Calculated properties

formula  space group  case  method  remark  result  lab value
Au5VAs  P4/mmm, #123  -  GGA-PBEsol  not the ground state  elastic modulus C44 38.31 GPa; ν (Hill average) 0.396; longitudinal wave speed c_L in a polycrystal 3.412 km/s; shear sound speed (polycrystalline) 1.416 km/s; θ_D from elastic constants 182.2 K  -
PdMn  P4/mmm, #123  -  OFR2  not the ground state  volume per atom 15 A^3/atom  volume 14.84 Å³/atom (diffraction)
Ba3As2S8  P-3m1, #164  biaxial ε_∥ = +1.5%, (0001) plane  HLE16  -  CBM effective mass 0.59 m_0  -
ordered LaCd0.5Zn0.5AsO  P-4m2, #115  -  BEEF-vdW  -  ΔE_f -1.9 eV/atom  -